DFT results

At the rev-vdW-DF2 level, S substituting for O (site 1 of 4) in PbB4O7 (Pmn21) (1 in 28) shows a calculated widest gap in the density of states around E_F of 3.508 eV and a calculated energy separation between the highest filled and lowest empty states of 3.508 eV.
According to HSE06, a Ga-on-Pt substitution (Ga_Pt) in CaPtF6 (calcium platinum fluoride) (R-3, #148) (1 out of 4) has a calculated widest gap in the density of states around E_F of 4.332 eV, a calculated energy separation between the highest filled and lowest empty states of 0.000 eV, a total magnetic moment per cell of 0.999 μB and a largest local magnetic moment (spin contribution) of 0.182 μB.
According to evGW0@r2SCAN, CdRh2O4 (cadmium rhodium oxide) (Fd-3m, #227) has a calculated widest gap in the density of states around E_F of 1.800 eV and a calculated energy separation between the highest filled and lowest empty states of 1.800 eV.
According to HSE06, a Cs-on-Fr substitution (Cs_Fr) in FrVTe2 (francium vanadium telluride) (C2/c, #15) (with 12.5% cesium) has a calculated widest gap in the density of states around E_F of 0.580 eV, a calculated energy separation between the highest filled and lowest empty states of 0.580 eV, a total magnetic moment per cell of 16 μB and a largest local magnetic moment (spin contribution) of 2.155 μB.
At the HISS level, an ultrathin sheet of Ga3TeSeS shows a calculated widest gap in the density of states around E_F of 2.596 eV and a calculated energy separation between the highest filled and lowest empty states of 2.596 eV.
At the HSE06 level, Ca4NAsTe (Cmcm, #63) shows a calculated widest gap in the density of states around E_F of 1.526 eV and a calculated energy separation between the highest filled and lowest empty states of 1.526 eV.
At the PBEsol level, a Rh-on-Zr substitution (Rh_Zr) in monoclinic ZrO2 (1 out of 8) shows a calculated widest gap in the density of states around E_F of 1.601 eV and a calculated energy separation between the highest filled and lowest empty states of 0.054 eV. Experiment gives undoped ZrO2 (P21/c) a band gap of 5.5 eV.
According to SCAN+rVV10, Ag substituting for Al (site 2 of 2) in CaAl2O4 (P21/m) (1 in 8) has a calculated widest gap in the density of states around E_F of 3.196 eV and a calculated energy separation between the highest filled and lowest empty states of 1.100 eV.
At the DD-r2SCANH level, a Br-on-N substitution (Br_N) (site 2 of 2) in cubic Mg3N2 (1 out of 16) (remark: doubtful: the moment doesn't fit the electron count, so bands are partly filled on this k-mesh) shows a calculated widest gap in the density of states around E_F of 1.728 eV, a calculated energy separation between the highest filled and lowest empty states of 0.000 eV, a total magnetic moment per cell of 1.5 μB and a largest local magnetic moment (spin contribution) of 0.053 μB. Measurements on undoped Mg3N2 (Ia-3) find a band gap of 2.8 eV.
According to PBEsol, the neutral Zn vacancy (V_Zn) in CaZnTeO5 (C2/c, #15) (32-atom simulation cell) has a calculated widest gap in the density of states around E_F of 1.895 eV and a calculated energy separation between the highest filled and lowest empty states of 0.000 eV.
At the HSE06 level, GeSb2Se4 (R3m, #160) shows a calculated widest gap in the density of states around E_F of 0.481 eV and a calculated energy separation between the highest filled and lowest empty states of 0.481 eV.
At the HSE06 level, Cr2Ag2SbS6 (C2/m, #12) shows a calculated widest gap in the density of states around E_F of 0.650 eV, a calculated energy separation between the highest filled and lowest empty states of 0.650 eV and a largest local magnetic moment (spin contribution) of 2.882 μB.